Simulation summary

hexagonal Ag$_2$Ba (space group P6/mmm) by MS2 (remark: doubtful: it includes the strain energy of another functional's geometry) → formation energy from the elements -0.2 eV per atom
FI$_2$La, sheet, 180°-twisted bilayer, I-on-La stacking by HSE12 → theoretical minimum vertical band gap 4.129 eV
trigonal AgRh$_2$ (space group P$\bar{3}$m1) by PBEsol → C33 342.3 GPa, C44 64.08 GPa, Poisson's ratio (Hill) 0.313, polycrystalline longitudinal sound velocity 5.284 km s⁻¹, transverse wave speed c$_T$ in a polycrystalline solid 2.757 km s⁻¹, Debye temperature Θ$_D$ from the average sound velocity 376.8 K
HNbS$_2$, sheet, 180°-twisted bilayer, S-on-Nb stacking by TASK → theoretical minimum vertical band gap 2.908 eV
orthorhombic AlCo$_2$CuGaTi (space group Pmm2), 1:1 superlattice by PBEsol → formation energy from the elements -0.4 eV per atom
HISeZr, sheet by HSEsol → theoretical minimum vertical band gap 2.609 eV
orthorhombic B$_2$Ir$_2$Sr (space group Fddd) by r2SCAN → unit-cell parameter a 6.067 Å, length of lattice vector b 9.436 Å, lattice constant c 10.74 Å, mass per unit volume 10.66 g/cm3, mean distance to the closest neighbouring atom 2.304 Å, average distance between Ir and its 4 nearest neighbours 2.136 Å; vs expt.: a = 6.027 Å (axes reordered to a<b<c, on the paper's own axes)
tetragonal GeO$_4$Ti (space group I4$_1$/amd) by GW (G0W0@r²SCAN) → theoretical E$_{gap}$ 4.5 eV
Cu2As2SeS (space group Pmc21), 1 + 1 superlattice by LDA → density of states within about 0.4 eV of the Fermi energy 0.127 states/eV per atom
MgSc2O (space group R-3m) by SevenNet-l3i5 (machine-learned potential) → C44 41.57 GPa, Poisson's ratio (Hill) 0.318, polycrystalline longitudinal sound velocity 7.551 km s⁻¹, transverse wave speed c$_T$ in a polycrystalline solid 3.902 km s⁻¹, Debye temperature Θ$_D$ from the average sound velocity 503.1 K
CuAgC4N6 (space group Amm2), 2 + 2 superlattice by rev-vdW-DF2 (remark: doubtful: it relaxed to a cell whose proportions differ from the given one's by over 8%) → theoretical E$_{gap}$ 2.2 eV
monoclinic BiCaO$_4$Sb (space group Cm), 1:1 superlattice by PBEsol → average distance between Bi and its 3 nearest neighbours 2.189 Å, average distance between Sb and its 3 nearest neighbours 2.096 Å
monoclinic As$_2$Ca$_2$EuMg$_2$P$_2$Sr (space group Cm), 1:1 superlattice by MACE-MPA-0 (machine-learned potential) → B$_0$ 47 GPa
monoclinic Au$_2$V (space group C2/m) by PBEsol+DMFT → largest screened d-shell local moment in the paramagnetic phase 1.337 μ_B, largest instantaneous d-electron local moment 2.326 μ_B, mass enhancement m*/m 2.221
monoclinic Cu$_2$MgS$_2$Se$_2$Sn (space group P2), 1:1 superlattice by PBEsol → reflectivity R(λ = 589 nm) 24.79 %, 589 nm refractive index 2.757, extinction coefficient at 589 nm 0.740, 193 nm refractive index 2.257, extinction coefficient at 193 nm 2.026
monoclinic Au$_2$Cs$_2$SeTe (space group C2/m), 2:2 superlattice by r2SCAN → cell volume per atom 40 Å³ per atom
In3Ga3P4As2 (space group C222), 1 + 1 superlattice by LDA (remark: doubtful: it includes the strain energy of another functional's geometry) → formation energy from the elements -0.3 eV per atom
cubic Ag$_4$BiIn (space group F$\bar{4}$3m) by r2SCAN → cell volume per atom 21 Å³ per atom
hcp Pd (space group P63/mmc) by N12 → density of states within about 0.4 eV of the Fermi energy 1.968 states/eV per atom
trigonal CrNV (space group P31m), 1:1 superlattice by PBEsol → formation energy from the elements -0.8 eV per atom
L12 Ir$_3$V by PBEsol → formation energy from the elements -0.5 eV per atom
zinc-blende NSc by r2SCAN → theoretical E$_{gap}$ 2.8 eV; vs expt.: NSc (Fm-3m): band gap = 0.9 eV
4H-SZn by PBEsol → cell volume per atom 19 Å³ per atom; vs expt.: volume = 19.81 Å³/atom (4-layer polytype, diffraction)
orthorhombic ordered Zr$_{0.5}$Ti$_{0.5}$O$_2$ (space group Pmn2$_1$), 2:2 superlattice by GLLB-SC → theoretical E$_{gap}$ 4.8 eV; vs expt.: Zr0.5Ti0.5O2 (alloy, Pbcn): band gap = 3.65 eV (diffuse reflectance at room temperature)